Calculated properties

formula & symmetry & functional & remark & result & observed \\
\hline
Na4Co3O8 & P1 & r2SCAN & the magnetic order is undecided & maximum local magnetic moment 2.68 μ_B; μ$_{0M}$ 0.00 T; magnetic energy difference ΔE = E$_{other}$ − E$_{FM}$ (lowest-energy other order) -407 meV per magnetic atom & - \\
Be$_{2}$CrF$_{6}$ & I4/m, #87 & r2SCAN+U & - & maximum local magnetic moment 2.92 μ_B; μ$_{0M}$ 0.00 T; magnetic energy difference ΔE = E$_{other}$ − E$_{FM}$ (lowest-energy other order) -532 meV per magnetic atom & - \\
AuGeMn & P4/nmm, #129 & r2SCAN & - & maximum local magnetic moment 4.04 μ_B; μ$_{0M}$ 0.90 T; magnitude of the spin polarization at the Fermi level 31 %; magnetic energy difference ΔE = E$_{other}$ − E$_{FM}$ (lowest-energy other order) 15.5 meV per magnetic atom & - \\
Br$_{9}$Cs$_{3}$W$_{2}$ & R3m, #160 & r2SCAN+rVV10 & - & maximum local magnetic moment 1.30 μ_B; μ$_{0M}$ 0.00 T; magnetic energy difference ΔE = E$_{other}$ − E$_{FM}$ (lowest-energy other order) -147 meV per magnetic atom & - \\
CsNiO$_{2}$ & C2/m, #12 & r2SCAN & the magnetic order is undecided & maximum local magnetic moment 0.67 μ_B; μ$_{0M}$ 0.00 T; magnetic energy difference ΔE = E$_{other}$ − E$_{FM}$ (lowest-energy other order) -1 meV per magnetic atom & - \\
Fe$_{2}$MnO$_{6}$Tc & P$\bar{1}$, #2 & r2SCAN+U & - & maximum local magnetic moment 3.98 μ_B; μ$_{0M}$ 0.22 T; magnetic energy difference ΔE = E$_{other}$ − E$_{FM}$ (lowest-energy other order) -170 meV per magnetic atom & - \\
BaO$_{11}$V$_{6}$ & P6$_{3}$/mmc, #194 & r2SCAN & - & maximum local magnetic moment 1.38 μ_B; μ$_{0M}$ 0.60 T; magnitude of the spin polarization at the Fermi level 100 %; magnetic energy difference ΔE = E$_{other}$ − E$_{FM}$ (lowest-energy other order) 21 meV per magnetic atom & - \\
CuGd$_{2}$RbS$_{4}$ & Cmcm, #63 & r2SCAN+rVV10 & - & maximum local magnetic moment 6.95 μ_B; μ$_{0M}$ 0.00 T; magnetic energy difference ΔE = E$_{other}$ − E$_{FM}$ (lowest-energy other order) -4 meV per magnetic atom & - \\
Fe$_{2}$La$_{3}$O$_{12}$Ta$_{2}$ & P1, #1 & PBE & - & maximum local magnetic moment 3.56 μ_B; μ$_{0M}$ 0.00 T; magnitude of the spin polarization at the Fermi level 0.0 %; magnetic energy difference ΔE = E$_{other}$ − E$_{FM}$ (lowest-energy other order) -9 meV per magnetic atom & - \\
KCrPO4 & Fdd2 & r2SCAN+U+rVV10 & - & maximum local magnetic moment 3.11 μ_B; μ$_{0M}$ 0.00 T; magnetic energy difference ΔE = E$_{other}$ − E$_{FM}$ (lowest-energy other order) -1 meV per magnetic atom & - \\
Y7Mg3H8 & P4/mmm & r2SCAN & - & maximum local magnetic moment 0.09 μ_B; μ$_{0M}$ 0.02 T; magnitude of the spin polarization at the Fermi level 7 %; magnetic energy difference ΔE = E$_{other}$ − E$_{FM}$ (lowest-energy other order) 6 meV per magnetic atom & - \\
Ra4CuO5 & Cmcm & r2SCAN+rVV10 & - & maximum local magnetic moment 0.46 μ_B; μ$_{0M}$ 0.00 T; magnetic energy difference ΔE = E$_{other}$ − E$_{FM}$ (lowest-energy other order) -60 meV per magnetic atom & - \\
Rb2MnCl4 & I4/mmm & r2SCAN & - & maximum local magnetic moment 4.41 μ_B; μ$_{0M}$ 0.00 T; magnetic energy difference ΔE = E$_{other}$ − E$_{FM}$ (lowest-energy other order) -49 meV per magnetic atom & ordered moment 4.4 μB (tetragonal, for Mn, 4.2 K) \\
FeLiO$_{2}$ & P6$_{3}$mc, #186 & r2SCAN+U & - & maximum local magnetic moment 4.00 μ_B; μ$_{0M}$ 0.00 T; magnetic energy difference ΔE = E$_{other}$ − E$_{FM}$ (lowest-energy other order) -4 meV per magnetic atom & FeLiO2 (tetragonal, I41/amd): ordered moment 4.5 μB (for Fe, 77 K) \\
Cl$_{8}$CoLi$_{5}$ & Immm, #71 & PBE+U & - & maximum local magnetic moment 2.04 μ_B; μ$_{0M}$ 0.08 T; magnetic energy difference ΔE = E$_{other}$ − E$_{FM}$ (lowest-energy other order) 2 meV per magnetic atom & - \\
CoH$_{6}$MgY & F$\bar{4}$3m, #216 & r2SCAN & - & maximum local magnetic moment 1.22 μ_B; μ$_{0M}$ 0.00 T; magnetic energy difference ΔE = E$_{other}$ − E$_{FM}$ (lowest-energy other order) -148 meV per magnetic atom & - \\
BaNiOsO6 & P312 & r2SCAN+U & - & maximum local magnetic moment 1.64 μ_B; μ$_{0M}$ 0.00 T; magnetic energy difference ΔE = E$_{other}$ − E$_{FM}$ (lowest-energy other order) 0.0 meV per magnetic atom & - \\
CrCs$_{2}$F$_{6}$Tl & Fm$\bar{3}$m, #225 & r2SCAN+U & the magnetic order is undecided & maximum local magnetic moment 2.42 μ_B; μ$_{0M}$ 0.18 T; magnetic energy difference ΔE = E$_{other}$ − E$_{FM}$ (lowest-energy other order) -0.3 meV per magnetic atom & - \\
F$_{11}$Rb$_{2}$V$_{2}$ & I4/mmm, #139 & r2SCAN & the magnetic order is undecided & maximum local magnetic moment 0.39 μ_B; μ$_{0M}$ 0.04 T; magnitude of the spin polarization at the Fermi level 100 %; magnetic energy difference ΔE = E$_{other}$ − E$_{FM}$ (lowest-energy other order) 1 meV per magnetic atom & - \\
AlCrF$_{6}$Na & P$\bar{4}$2$_{1}$m, #113 & r2SCAN+U & the magnetic order is undecided & maximum local magnetic moment 3.20 μ_B; μ$_{0M}$ 0.43 T; magnetic energy difference ΔE = E$_{other}$ − E$_{FM}$ (lowest-energy other order) 0.0 meV per magnetic atom & - \\
Cu2O(SO4) & C2/m & r2SCAN & - & maximum local magnetic moment 0.65 μ_B & ordered moment 0.86 μB (monoclinic dolerophanite, for Cu, 1.5 K, neutron powder diffraction) \\
KMn3O6 & Cm & r2SCAN+U & - & maximum local magnetic moment 3.35 μ_B; μ$_{0M}$ 0.00 T; magnetic energy difference ΔE = E$_{other}$ − E$_{FM}$ (lowest-energy other order) -8 meV per magnetic atom & - \\
VFe2Co & Fm-3m & r2SCAN & - & maximum local magnetic moment 2.87 μ_B; μ$_{0M}$ 1.36 T; magnitude of the spin polarization at the Fermi level 25 % & - \\
Ir$_{2}$MgV & Fm$\bar{3}$m, #225 & PBE & - & maximum local magnetic moment 0.79 μ_B; μ$_{0M}$ 0.19 T; magnitude of the spin polarization at the Fermi level 88 %; magnetic energy difference ΔE = E$_{other}$ − E$_{FM}$ (lowest-energy other order) 3.7 meV per magnetic atom & - \\